How well do first-principles methods describe Fe2TlS2 (I4/mmm)?

Lattice constant a
- calculated, PBEsol: 3.632 Å
- calculated, r2SCAN: 3.652 Å
- experiment: 3.755 Å (X-ray diffraction)

Lattice constant c
- calculated, r2SCAN: 13.05 Å
- calculated, PBEsol: 12.72 Å
- experiment: 13.35 Å (X-ray diffraction)